Computed values

Task: estimate the GGA-PBE result for caesium hexachloroplatinate (Cs2PtCl6) (space group #225) (remark: without LO-TO splitting).
Answer: maximum zone-center phonon frequency (no LO-TO splitting) 317 1/cm
Experimentally, Cs2PtCl6 (Fm-3m) has a highest zone-centre phonon of 335 cm⁻¹ (powder, Raman).